Simulation summary

Compound; Space group; System; Functional; Remark; Result; lab value
Na2Te; Fm-3m; -; SCAN; -; average volume per atom 31.8 Å³/atom; volume 32.42 Å³/atom (diffraction)
Sr2BaS3; P-3m1; -; AM05; doubtful: it includes the strain energy of another functional's geometry; enthalpy of formation -2.05 eV per atom; -
MoTi3Si2C6; C2; +2% biaxial strain in the (001) plane, other dimensions held; PBEsol; -; "mean density of states in a window of roughly ±0.4 eV centred on E_F 0.471 states/eV per atom; elastic strain energy 11.89 meV/atom; avg. in-plane stress (+ = tension) 7.582 GPa"; -
Eu2ZnGa6Pb4; I4/mmm; -; PBE+U; -; enthalpy of formation -0.22 eV per atom; -
ordered CdSe0.5Te0.5; P-4m2; +2% biaxial strain in the (001) plane; PBEsol; -; theoretical smallest direct gap 0.357 eV; -
MgCuHBr2; P2/m; -; MACE-MPA-0 (machine-learned potential); -; average volume per atom 20.7 Å³/atom; -
Al5InP6; Cm; -3% uniaxial strain along [010]; PBE; -; d_max from In to its first coordination shell 2.548 Å; -
perovskite BaZrS3; Pnma; -3% biaxial strain in the (010) plane; PET-OMat-S (machine-learned potential); -; "elastic strain energy 16.90 meV/atom; avg. in-plane stress (+ = tension) -3.378 GPa"; -
Ba6GeN2Te; P-6m2; -; GLLB-SC; -; theoretical band-gap energy 1.10 eV; -
SnAuAgMg; F-43m; -; PBEsol; -; enthalpy of formation -0.24 eV per atom; -
WTiO5; Pmn2_1; -; HSEsol; -; theoretical smallest direct gap 3.142 eV; -
Cu4Au3; Imm2; +1% biaxial strain in the (001) plane; EAM (force field); doubtful: it relaxed to a cell whose proportions differ from the given one's by over 8%; average volume per atom 13.8 Å³/atom; -
ordered Ge0.75Si0.25; P-3m1; -; PBEsol; doubtful: the gap is so narrow that the bands may be crossed or inverted; theoretical smallest direct gap 0.131 eV; -
Ga2MgH8; P-3m1; -; r2SCAN+rVV10; doubtful: it includes the strain energy of another functional's geometry; enthalpy of formation -0.01 eV per atom; -
Fe2Co4InAl; R-3m; +3.6% biaxial strain in the (0001) plane; r2SCAN+rVV10; -; maximum local spin moment 2.985 μ_B; -
TaGaC2; P6_3mc; -; RPBE; -; low-frequency dielectric constant 23.2; -
VW3S7Se; P3m1; -1.2% biaxial strain in the (0001) plane; PBE+D3(BJ); -; theoretical band-gap energy 0.00 eV; -
In5GaAs6; Cm; +3% shear strain between [001] and [010]; PBEsol; -; "elastic strain energy 2.203 meV/atom; σ_shear 0.873 GPa"; -
MgGe2ZrO5; P3m1; +1.5% biaxial strain in the (0001) plane, other dimensions held; HSE06@PBE; -; theoretical band-gap energy 2.32 eV; -
Ni3Ru3WTi; Pmm2; +3% biaxial strain in the (100) plane; PBE; -; average volume per atom 13.4 Å³/atom; -
ordered Cs0.5Na0.5F; R-3m; +1.5% biaxial strain in the (0001) plane; PBE; -; "elastic strain energy 1.016 meV/atom; avg. in-plane stress (+ = tension) 0.736 GPa"; -
Al2YLaO6; I-42m; -; PBE; -; theoretical band-gap energy 3.62 eV; -
rock-salt NaCl; Fm-3m; -; PBEsol; -; electron effective mass m* 0.39 m_e; -
ZrTaS3Te; P3m1; at 0.5 GPa; r2SCAN+D3(BJ); -; "length of lattice vector a 3.558 Å; unit-cell edge length c 12.42 Å; calculated density 6.049 g/cm³; mean nearest-neighbor separation 2.566 Å; average distance from the Zr site to its 3 nearest neighbors 2.503 Å"; -